Calculations on GaAlAsSb (space group P3m1) with PBE+D3 yield a bulk elastic modulus of 58 GPa.

Calculations on rhombohedral PbSiP₂ (space group R3m, #160) with PET-OMAD-S (machine-learned potential) (remark: doubtful: it includes the strain energy of another functional's geometry) yield a formation energy of 0.1 eV per atom.

With r²SCAN, we obtain for hexagonal Ga₅C₃N (space group P6₃mc, #186) (with the lattice vectors of Al₅C₃N) a computed minimum direct band gap of 0.947 eV.

Calculations on cubic SrTiO₃ with optB88-vdW yield a volume per atom of 12 A^3/atom. Experiment gives it a volume of 11.85 Å³/atom (diffraction).

Calculations on YSc2N3 (space group C2/m) (C2/m order with 50% unlike pairs) with r²SCAN (remark: doubtful: it includes the strain energy of another functional's geometry) yield a formation energy of -2.1 eV per atom.

Calculations on trigonal InAl₂ (space group P-3m1, #164) with GGA-PBE (remark: without LO-TO splitting) yield a highest-frequency Γ mode without LO–TO splitting of 251 cm^-1.

With GGA-PBE, we obtain for cubic Fe₃Co (space group Pm-3m, #221) (with the lattice vectors of Fe₃Pt) (remark: doubtful) an avg. Fermi velocity vF of 2.237 10⁵ m/s.

With r2SCAN+rVV10, we obtain for monoclinic BaLaPd₄As₄ (space group C2/m, #12) a mean density of states in a window of roughly ±0.2 eV centred on EF of 0.369 states/eV per atom.

With DFT-LDA, we obtain for monoclinic CuBr₂ (space group C2/m, #12) (ε_biax = -0.8% in the (001) plane) a computed band gap of 0.0 eV.

Calculations on tetragonal Ba₂BiNbO₆ (space group I4/m, #87) with HSE06@PBE yield a computed band gap of 3.6 eV. In experiments on Ba2BiNbO6 (double perovskite, R-3), the band gap is 2.8 eV (film, 300 K, UV-vis-NIR absorption).

Calculations on rhombohedral TaNbC₂ (space group R-3m, #166) with GGA-PBEsol yield a volume per atom of 11 A^3/atom.

Calculations on TiMoN2 (space group P-6m2) (+1.6% biaxial strain in the (0001) plane) with GGA-PBEsol yield a volume per atom of 10 A^3/atom.

Calculations on tetragonal Hf₃Ge₂ (space group P4/mbm, #127) (ε_biax = -3% in the (110) plane) with r²SCAN yield a volume per atom of 18 A^3/atom.

Calculations on Ge3SiO8 (space group P2) (-0.5% biaxial strain in the (001) plane) with PET-OMat-S (machine-learned potential) yield a volume per atom of 9 A^3/atom.

Calculations on RbLaSn2O6 (space group I-42m) with SevenNet-l3i5 (machine-learned potential) yield a lowest q = 0 optical phonon frequency ν_opt (minus sign if imaginary) of -106.0 cm^-1.

Calculations on trigonal NaLiMg₂Pd₂H₆ (space group P-3m1, #164) with GGA-PBE (remark: doubtful) yield a c lattice constant of 6.514 Å.